{"formula": "Rh", "sg": "Fm-3m", "case": "+2% uniaxial strain along [110]", "xc": "HSE06 hybrid DFT", "calculated VBM–CBM gap [eV]": 0.00, "experiment": "unstrained Rh (Fm-3m): band gap 0 eV (a metal, no gap)"}
{"formula": "HgZn4S3Se2", "sg": "Imm2, no. 44", "xc": "PET-OMat-S (machine-learned potential)", "incompressibility [GPa]": 59}
{"formula": "MnFe2Al3", "sg": "Cmmm, no. 65", "case": "at 2 GPa", "xc": "DFT (PBEsol)", "electronic density of states near the Fermi level (within about 0.2 eV) [states/eV per atom]": 0.882, "DOS spin polarization near EF [%]": -65.84, "largest atomic spin magnetic moment [μB]": 2.252, "magnetocrystalline anisotropy energy (positive for an easy axis) [meV per atom]": -0.013, "magneto-crystalline anisotropy energy (MAE) per volume (positive values favour an easy axis) [MJ/m³]": -0.174, "mL (most magnetic element) [μB]": 0.033}
{"formula": "CoPtIr2Si5", "sg": "P3m1, no. 156", "xc": "PET-OMat-S (machine-learned potential)", "Hill-averaged shear modulus GH [GPa]": 24.15, "Young's modulus E in the Hill approximation [GPa]": 69.05, "stiffness matrix element C11 [GPa]": 199.6, "stiffness matrix element C12 [GPa]": 157.3, "stiffness matrix element C13 [GPa]": 137.8, "stiffness matrix element C33 [GPa]": 206.8}
{"formula": "MnCoGe", "sg": "P63/mmc, no. 194", "case": "-0.75% uniaxial strain along [11-20]", "xc": "HISS", "electronic density of states near the Fermi level (within about 0.2 eV) [states/eV per atom]": 0.211, "DOS spin polarization near EF [%]": -4.67, "largest atomic spin magnetic moment [μB]": 3.888, "experiment": "MnCoGe (hexagonal Ni2In-type, P63/mmc): ordered moment 2.4 μB (for Mn, NMR)"}
{"formula": "L12 AlCo3", "case": "+3% biaxial strain in the (001) plane, other dimensions held", "xc": "PBEsol+SOC", "net spin moment [μ_B/atom]": 0.97}
{"formula": "In3Ga5Se5S3", "sg": "P3m1", "case": "at 2 GPa", "xc": "rev-vdW-DF2", "calculated lowest direct band-gap energy E_dir [eV]": 0.595}
{"formula": "Rh4AuIn3", "sg": "P4/mmm, no. 123", "xc": "DFT (PBEsol)", "V/N [Å³ per atom]": 16.0}
{"formula": "BaRu2GeP", "sg": "I4mm, no. 107", "xc": "r2SCAN meta-GGA", "incompressibility [GPa]": 78}
{"formula": "K6H4ClF", "sg": "C2/m, no. 12", "xc": "DFT (PBEsol)", "V/N [Å³ per atom]": 23.0}
{"formula": "Ta2O5", "sg": "C2/m", "case": "at 12 GPa", "xc": "TPSSh", "optical absorption threshold at 10 per micron [eV]": 4.269, "optical reflectivity at a wavelength of 589 nm [%]": 14.79, "index of refraction n for 589 nm light": 2.250, "k (589 nm)": 0.000, "index of refraction n for 193 nm light": 2.183, "k (193 nm)": 1.155, "experiment": "Ta2O5 (phase not stated) at ambient pressure: refractive index 2.24 (single crystal, at 514.5 nm)"}
{"formula": "TiCr2Pd9", "sg": "P4/mmm, no. 123", "xc": "r2SCAN meta-GGA", "E_f [eV/atom]": -0.32}
{"formula": "Co3GaC", "sg": "Pm-3m, no. 221", "xc": "AM05", "lowest optical-branch frequency at the BZ center (negative for an imaginary mode) [cm^-1]": 169.5}
{"formula": "C2As2F12N2Te4", "sg": "P21/c", "case": "at 3 GPa", "xc": "r2SCAN+D3(BJ)", "electron effective mass [m_e]": 1.26}
{"formula": "Sc5FeAg4", "sg": "P4/mmm, no. 123", "xc": "HSE06 hybrid DFT", "V/N [Å³ per atom]": 19.1}
{"formula": "Fe2Pt5Ni3", "sg": "C2/m, no. 12", "case": "-2% uniaxial strain along [010]", "xc": "DFT (PBEsol)", "V/N [Å³ per atom]": 13.1}
{"formula": "CrRuP", "sg": "Pnma", "case": "at 2.5 GPa", "xc": "DFT (PBEsol)", "V/N [Å³ per atom]": 12.6}
{"formula": "KRuF2Cl2", "sg": "P4/mmm, no. 123", "xc": "PBEsol+DMFT", "long-time d-shell moment in the paramagnet (maximum over sites) [μB]": 0.993, "largest instantaneous d-shell magnetic moment [μB]": 1.341}
{"formula": "YCu2AlIn", "sg": "I4mm, no. 107", "case": "at 5 GPa", "xc": "r2SCAN-L", "electronic density of states near the Fermi level (within about 0.2 eV) [states/eV per atom]": 0.514}
{"formula": "tetragonal silver indium disulfide", "case": "+0.75% biaxial strain in the (001) plane", "xc": "HSE06 hybrid DFT", "V/N [Å³ per atom]": 24.9, "experiment": "unstrained AgInS2 (I-42d): volume 24.16 Å³/atom (diffraction)"}
{"formula": "AuCuSb2O2Se2", "sg": "P-4m2, no. 115", "xc": "HSE06 hybrid DFT", "remark": "doubtful: it includes the strain energy of another functional's geometry", "E_f [eV/atom]": -0.51}
{"formula": "Sc4C3", "sg": "I-43d, no. 220", "xc": "r2SCAN-L", "calculated VBM–CBM gap [eV]": 0.51}
{"formula": "LuCu6Se8", "sg": "Fm-3m, no. 225", "xc": "r2SCAN meta-GGA", "incompressibility [GPa]": 59}
{"formula": "Ca5BiPO2", "sg": "Cm, no. 8", "xc": "PBEsol+D3(BJ)", "reciprocal of the direction-averaged inverse hole effective mass [m_e]": 0.525}
{"formula": "Co2Pt2Ni", "sg": "Imm2, no. 44", "xc": "DFT (PBEsol)", "net spin moment [μ_B/atom]": 0.98}
{"formula": "Sb2Se2Te", "sg": "R3m", "case": "+1.2% shear strain between [11-20] and [0001]", "xc": "PET-OMAD-S+D3(BJ) (machine-learned potential)", "E(ε) − E(0) [meV per atom]": 0.411, "shear stress [GPa]": 0.431}
{"formula": "CrPtF6", "sg": "P-1", "xc": "r2SCAN meta-GGA", "transverse elastic wave velocity in the polycrystal [km s⁻¹]": 2.196, "Debye temperature derived from elastic moduli [K]": 315.0}
{"formula": "Bi2S3O10", "sg": "C2/c, no. 15", "xc": "PBEsol+D3(BJ)", "remark": "doubtful: it includes the strain energy of another functional's geometry", "E_f [eV/atom]": -1.42}
{"formula": "IrRu4Ni3", "sg": "P2/m", "xc": "r2SCAN meta-GGA", "V/N [Å³ per atom]": 12.7}
{"formula": "Hg2SeTe", "sg": "C2, no. 5", "xc": "SCAN+rVV10", "calculated VBM–CBM gap [eV]": 0.00}
{"formula": "MgHf4TiNi6", "sg": "Imm2, no. 44", "case": "+1% biaxial strain in the (001) plane", "xc": "DFT (PBEsol)", "electronic density of states near the Fermi level (within about 0.4 eV) [states/eV per atom]": 0.793, "E(ε) − E(0) [meV per atom]": 1.697, "⟨σ∥⟩ (tension positive) [GPa]": 1.926}
{"formula": "Cu2ZnSnS4", "sg": "I-4", "case": "+2.4% biaxial strain in the (110) plane", "xc": "PET-OMat-S (machine-learned potential)", "E(ε) − E(0) [meV per atom]": 8.921, "⟨σ∥⟩ (tension positive) [GPa]": 2.868}